Formula & Symmetry & Case & Method & Calculated band gap E$_g$ [eV] & experimental value \\
\hline
MgSi & Cmcm & - & PBEsol & 0.0 & - \\
KTaO$_3$ & Pm-3m & uniaxially strained by -1% along [111] & HSE06 & 3.5 & KTaO3 (Pm-3m): band gap = 3.5 eV (n-type) \\
Li$_2$PbGeS$_3$Se & Cm & +2% (010) biaxial strain, out-of-plane dimension fixed & LAK & 2.6 & - \\
hexagonal diamond Si & P6$_3$/mmc & - & LDA & 0.3 & optical gap = 1.2 eV (4H, single crystal) \\
CeSnO4 & P4/mmm & -1.5% biaxial strain in the (001) plane & HISS & 3.0 & - \\
Al$_2$Se$_3$ & R-3c & using the Cr$_2$Se$_3$ cell parameters & PBEsol+SOC & 1.4 & unstrained Al2Se3 (α): band gap = 3.1 eV \\
Ba$_3$NiO$_4$ & R-3c & uniaxially strained by -2.4% along [11-20] & HSEsol & 3.4 & - \\
Rb$_2$AuH$_5$ & I4mm & biaxial ε$_∥$ = +2.4%, (001) plane & GW (G0W0@r2SCAN) & 3.8 & - \\
ordered Ge$_{0.5}$Si$_{0.5}$C & P-6m2 & - & r2SCAN+rVV10 & 1.8 & - \\
AlP & P42/mnm & -1.5% uniaxial strain along [001] & HSEsol & 2.4 & unstrained AlP (F-43m): band gap = 2.45 eV (300 K, indirect) \\
Zr$_2$CO & R-3m & uniaxially strained by +0.5% along [0001] & AM05 & 0.0 & - \\
CdZn$_2$Te$_3$ & Cc & biaxial ε$_∥$ = -1.5%, (001) plane & HSE06 & 2.0 & - \\
Ta$_2$MoVC$_4$ & Pmm2 & - & PBEsol+DMFT & 0.0 & - \\
ZnAl$_2$Se$_3$S & Cm & - & HSE06 & 3.1 & - \\
LiSn$_2$I$_5$ & C2 & - & HSE06 & 1.8 & - \\
InS & Cmcm & - & HSE06 & 0.0 & InS (Pnnm): band gap = 1.9 eV (single crystal, 300 K, optical measurements) \\